DFT results

We ran r2SCAN on AuCu3-type LaPb3 and found that its volume is 30.3 Å³ per atom. In the lab, it shows a volume of 30.16 Å³/atom (diffraction). When Ti3C2Bi2 (R-3m) is calculated with r2SCAN+D4, the volume is 16.9 Å³ per atom. We ran r2SCAN on C15 Laves phase CeIr2 and found that its volume is 18.2 Å³ per atom. We ran r2SCAN on Zr9C6As4 (R-3m) and found that its volume is 15.9 Å³ per atom. We ran r2SCAN on SrCa3Ni13 (R3m) and found that its volume is 15.4 Å³ per atom. We ran r2SCAN+rVV10 on Al4SbAs3 (I-42m) and found that its volume is 24.2 Å³ per atom. We ran r2SCANh on Sr2CdAs2 (Cmc21) and found that its volume is 28.9 Å³ per atom. Experimentally, it has a volume of 28.52 Å³/atom (150 K, diffraction). We ran HSE06 on Rb2NaNbO4 (Pmmn) and found that its volume is 20.4 Å³ per atom. When CsMgSiTe3 (P-31m) is calculated with r2SCAN+rVV10, the volume is 36.1 Å³ per atom. We ran r2SCAN+rVV10 on Ba10V6O25 (P-6) and found that its volume is 18.0 Å³ per atom. When MnFe4Hg (Cmcm) is calculated with r2SCAN, the volume is 14.1 Å³ per atom. We ran r2SCAN+rVV10 on K2Sc9Te10 (P-3m1) and found that its volume is 28.4 Å³ per atom. When Mg2HfNi (Cmcm) is calculated with r2SCAN, the volume is 19.2 Å³ per atom. We ran r2SCAN+rVV10 on K5SbH3I (P4mm) and found that its volume is 29.6 Å³ per atom. We ran r2SCAN+U on GeMoO4 (Cmmm) and found that its volume is 10.4 Å³ per atom. We ran r2SCAN on CaGe2S2 (P-3m1) and found that its volume is 24.4 Å³ per atom. When LuScMg4Rh4 (Cmmm) is calculated with r2SCAN, the volume is 17.1 Å³ per atom. When CuCdAlS3 (Cm) is calculated with r2SCANh, the volume is 20.4 Å³ per atom. We ran r2SCAN+rVV10 on Sr2AlO3F (P4/nmm) and found that its volume is 12.9 Å³ per atom. When NaLi2Ni2O4 (C2/m) is calculated with r2SCAN, the volume is 10.3 Å³ per atom. When Na2ThMoO6 (Pna21) is calculated with r2SCAN, the volume is 15.2 Å³ per atom. We ran HSEsol on CuZn23Mo7TcN32 (Cm) and found that its volume is 11.8 Å³ per atom. When Mo5Re (P21/m) is calculated with r2SCAN, the volume is 15.5 Å³ per atom. We ran r2SCAN+rVV10 on Li3Ti8B18 (P-6m2) and found that its volume is 9.3 Å³ per atom.